Calculated properties

Cl4InK2Tl in P2/m, monoclinic by r2SCAN+rVV10 => calculated E_gap 3.3 eV
ordered inverse spinel Cl4FeLi2 by r2SCAN+U => calculated E_gap 3.4 eV
Ba2NNiSb in P4/mmm, tetragonal by HSE06 => calculated E_gap 0.0 eV
Ge5La8Si in I-4, tetragonal by HSE06 => calculated E_gap 0.0 eV
Ba13Sn8Si6As22 in I-42m by r2SCAN+rVV10 => calculated E_gap 0.9 eV
Mg2MnNpO8 in Cmmm, orthorhombic by HSE06 => calculated E_gap 0.5 eV
O7Sb4 in P-1, triclinic by HSE06 => calculated E_gap 3.7 eV
CrRuTaV in P4mm, tetragonal by r2SCAN => calculated E_gap 0.0 eV
C4H14O8P2Zn in C2/c, monoclinic by HSE06 => calculated E_gap 7.2 eV
Cu4CoGe2S7 in C2 by HSE06 => calculated E_gap 1.6 eV
AgBa4O12Sb3 in Im-3m, cubic by HSE06 => calculated E_gap 1.2 eV
Br8CsHg2Mn in P-1, triclinic by r2SCAN+U+rVV10 => calculated E_gap 0.5 eV
C11H9CuN2O6P in P-1, triclinic by HSE06 => calculated E_gap 3.6 eV
Ga2GeSe in I-42d by r2SCAN => calculated E_gap 0.8 eV
AgAuZn4 in F-43m, cubic by r2SCAN => calculated E_gap 0.0 eV
rhombohedral FOY in R-3m, rhombohedral by HSE06 => calculated E_gap 6.6 eV; vs experiment: band gap 7.2 eV (powder)
Cr2Te4Ti in C2/m, monoclinic by HSE06 => calculated E_gap 0.0 eV
Pd9Te2Zr in P4/mmm, tetragonal by HSE06 => calculated E_gap 0.0 eV
Ge2Na2O7Pb2 in P-3, trigonal by HSE06 => calculated E_gap 3.7 eV
MnMoTeO6 in P21212 by HSE06 => calculated E_gap 3.2 eV
As3BaSr3 in P213, cubic by r2SCAN+rVV10 => calculated E_gap 0.0 eV
Bi3I2O4Tl in Amm2, orthorhombic by HSE06 => calculated E_gap 2.4 eV
cubic perovskite CaO3Ti by GW (G0W0 from r2SCAN) => calculated E_gap 3.7 eV; vs experiment: CaO3Ti (Pnma): band gap 3.24 eV (powder, diffuse reflectance)
Ag3CdF7 in Cm, monoclinic by r2SCAN => calculated E_gap 0.0 eV